Calculated properties

## tellurobismuthite (Bi<sub>2</sub>Te<sub>3</sub>)
GGA-PBE results
calculated smallest direct gap: 0.73 eV
experiment: smallest direct gap 0.18 eV

## monoclinic B2S3 (space group P21/c)
vdW-DF2 results
cell volume per atom: 21.4 A^3/atom
experiment: volume 20.04 Å³/atom (diffraction)

## γ-Ge<sub>3</sub>N<sub>4</sub> (space group Fd-3m, cubic)
HSEsol results
modulus of elasticity in shear (isotropic): 192 GPa
E (polycrystalline average): 466 GPa
Poisson's ratio of a randomly oriented polycrystal: 0.215
c<sub>11</sub>: 439 GPa
c<sub>12</sub>: 188 GPa
c<sub>13</sub>: 188 GPa
experiment: shear modulus 141 GPa (γ, spinel, nanoindentation)

## spessartine (Mn<sub>3</sub>Al<sub>2</sub>Si<sub>3</sub>O<sub>12</sub>)
r2SCAN0 results
remark: in its own antiferromagnetic order
magnetization M: 0.00 μB per atom

## rutile CoF<sub>2</sub>
PET-OMATPES (a learned potential that was trained on r2SCAN), at its own relaxed structure and not DFT's results
cell volume per atom: 11.5 A^3/atom
experiment: volume 11.68 Å³/atom (293 K, diffraction)

## monoclinic ThC<sub>2</sub>
r2SCAN, corrected for spin-orbit coupling results
heat of formation: -0.39 eV atom⁻¹
experiment: formation enthalpy -0.404 eV/atom (α, monoclinic)

## EuB<sub>6</sub> (space group Pm-3m, cubic)
DFT-LDA results
cell volume per atom: 9.8 A^3/atom
experiment: volume 10.51 Å³/atom (diffraction)

## RhGe (space group Pnma)
HSE06+D3 results
heat of formation: -0.80 eV atom⁻¹
experiment: formation enthalpy -110 kJ/mol (by direct synthesis calorimetry)